Computed values

hybrid DFT (HSE06) predicts that YPdAs (F-43m) has a volume of 21 Å³/atom.
DFT-PBEsol gives LaCu2InO4 (P-3m1) (+3% biaxial strain in the (0001) plane) (remark: without LO-TO splitting) a highest zone-center phonon frequency of 699 cm-1.
PET-OMat-S (machine-learned potential) gives NbRhNi (I4mm) a volume of 14 Å³/atom.
DFT-PBEsol gives tetragonal GdCuOSe (P4/nmm, No. 129) (uniaxially strained by +2.25% along [100]) a lowest optical phonon at the zone centre (negative if imaginary) of 55.53 cm⁻¹.
DFT (r2SCAN) gives orthorhombic WTiV2C4 (Pmm2, No. 25) a calculated band gap of 0.0 eV.
DFT-PBEsol predicts that Pb2Sn2SSe3 (Pmm2) (+0.75% uniaxial strain along [010]) has a lowest optical phonon at the zone centre (negative if imaginary) of -94.48 cm⁻¹.
ωB97X predicts that monoclinic Cd2Zn3Se3TeS (Cm, No. 8) has a calculated band gap of 5.9 eV.
DFT-PBEsol gives monoclinic CaOF (C2/m, No. 12) a shear modulus (Hill average) of 43.44 GPa, a Young's modulus (Hill average) of 112.7 GPa, a Poisson's ratio (Hill average) of 0.297, a longitudinal speed of sound in a polycrystal of 6.846 km/s and a transverse speed of sound in a polycrystal of 3.678 km/s.
r²SCAN+D3(BJ) gives cubic Cu3As (Pm-3m, No. 221) a volume of 23 Å³/atom. Measurements on Cu3As (P-3c1) find a volume of 13.48 Å³/atom (diffraction).
TM predicts that trigonal Nb2Ru4Mo3 (P-3m1, No. 164) has a density of states within about 0.2 eV of the Fermi level of 1.002 states/eV per atom.
hybrid DFT (HSE06) gives tetragonal Nb2Ni4Al3Ge3 (I4/mmm, No. 139) (under 5 GPa) a density of states within about 0.4 eV of the Fermi level of 0.211 states/eV per atom.
N12 gives tetragonal ordered Mg0.25Hg0.75Te (P-4m2, No. 115) a volume of 35 Å³/atom.
vdW-DF3-opt2 predicts that orthorhombic PtSSe (Pmn2_1, No. 31) has a volume of 20 Å³/atom.
HSE03 gives tetragonal B3As2Sb (I-4m2, No. 119) (+4.5% [001]/[110] shear strain) a calculated band gap of 1.0 eV.
DFT (r2SCAN) predicts that hexagonal Mg3Rh2CuIn3 (P-62m, No. 189) has a phonon-limited resistivity at 300 K of 19 μΩ cm.
DFT-PBEsol gives Hf3NbRu2Zn2 (I4mm) a density of states within about 0.4 eV of the Fermi level of 0.688 states/eV per atom, a shear modulus (Hill average) of 55.19 GPa, a Young's modulus (Hill average) of 149.2 GPa, a highest zone-centre vibration of the computed cell of 217.7 cm⁻¹, an energy of mixing from Hf2RuZn and Nb2RuZn in the P4/mmm structure of 22.61 meV/atom and a Poisson's ratio (Hill average) of 0.351.
DFT (r2SCAN) predicts that tetragonal Ti3NbW2Al2 (I4mm, No. 107) has a volume of 16 Å³/atom.
hybrid DFT (HSE06) predicts that monoclinic MgAg2SnSe3Te (Cm, No. 8) has a mean electron effective mass of 0.13 m_e.
DFT-PBEsol predicts that orthorhombic La2Zn3Ge (Pmm2, No. 25) has a density of states within about 0.2 eV of the Fermi level of 0.930 states/eV per atom, a shear modulus (Hill average) of 35.33 GPa, a Young's modulus (Hill average) of 90.36 GPa, a Drude plasma energy (mean over directions) of 2.967 eV, a resistivity times mean free path, ρλ (mean over directions) of 16.96 10⁻¹⁶ Ω m² and a Poisson's ratio (Hill average) of 0.279.
DFT (r2SCAN) predicts that tetragonal Mn3MoRu2 (P4/mmm, No. 123) (remark: doubtful) has a volume of 14 Å³/atom.
hybrid DFT (HSE06) gives triclinic RbInBr6 (P1, No. 1) a bulk modulus of 3 GPa.
PET-OMAD-S (machine-learned potential) gives In6NP2As3 (P3m1) a volume of 25 Å³/atom.
hybrid DFT (HSE06) gives In4SiGe3O14 (P1) a calculated band gap of 4.0 eV.
DFT-PBEsol gives tetragonal Mg2TiGa (P4/mmm, No. 123) a volume of 18 Å³/atom.